Task: estimate the r²SCAN result for CrMo in Pm-3m.
Answer: volume 13.5 Å³/atom

Task: estimate the r²SCAN result for Sn2FeSrBa2O9 in P3m1.
Answer: volume 13.2 Å³/atom

Q: What does GGA-PBEsol give for AgYTeS in Cmm2?
A: The volume is 24.1 Å³/atom.

Q: What does r²SCAN give for Zr4Hf4Sc3 in Immm?
A: The volume is 23.2 Å³/atom.

Task: estimate the HSE result for BiFe2Sb3F16 in Cm.
Answer: volume 15.4 Å³/atom

Task: estimate the GGA-PBEsol result for K2PtSb2 in Cmcm.
Answer: volume 31.9 Å³/atom

Q: What does PET-OMAD-S+D3(BJ) (machine-learned potential) give for Al2GaPSb2 in Imm2?
A: The volume is 24.9 Å³/atom.

Q: What does GGA-PBEsol give for Al2Si2S3O3 in P1?
A: The volume is 14.3 Å³/atom.

Q: What does r2SCAN+SOC give for ScZrRuIr in Imm2?
A: The volume is 17.0 Å³/atom.

Task: estimate the PET-MAD-S 1.6 (machine-learned potential) result for Ag2ZnTiSe4 in C2.
Answer: volume 25.1 Å³/atom

Task: estimate the HSE result for Li4Cs4SeS3 in Cm.
Answer: volume 36.4 Å³/atom

Task: estimate the PET-OMat-S (machine-learned potential) result for Zn6CuPtBa2 in R-3m.
Answer: volume 22.7 Å³/atom

Q: What does EAM (force field) give for Al2Cu4AgNi in R3m?
A: The volume is 13.8 Å³/atom.

Q: What does GGA-PBEsol give for Hf2CoSb in P21/m?
A: The volume is 18.8 Å³/atom.

Q: What does HSE give for Ge2Mg2Se3Te in Cm?
A: The volume is 23.2 Å³/atom.

Q: What does SG4 give for Y2O2Se in I4/mmm?
A: The volume is 17.1 Å³/atom.

Q: What does SevenNet-0 (machine-learned potential) give for Bi2CaF8 in I4/mmm?
A: The volume is 16.2 Å³/atom.

Q: What does MACE-MPA-0 (machine-learned potential) give for Sn3C5 in P-43m?
A: The volume is 13.3 Å³/atom.

Q: What does MACE-MPA-0 (machine-learned potential) give for Ag4CuNiIr in Cm?
A: The volume is 15.5 Å³/atom.

Task: estimate the SevenNet-0+D3(BJ) (machine-learned potential) result for InS in P-1.
Answer: volume 23.2 Å³/atom
Experiment gives InS (Pnnm) a volume of 23.29 Å³/atom (diffraction).

Task: estimate the PET-OMat-S (machine-learned potential) result for SbAs3Ag4Se8 in R-3m.
Answer: volume 22.4 Å³/atom

Task: estimate the SOGGA result for Zn4Pd3Ir in P4/mmm.
Answer: volume 13.5 Å³/atom

Task: estimate the r²SCAN result for Sr2LaRh in R3m.
Answer: volume 40.7 Å³/atom

Q: What does r²SCAN give for CrRh2 in Cmcm?
A: The volume is 12.9 Å³/atom.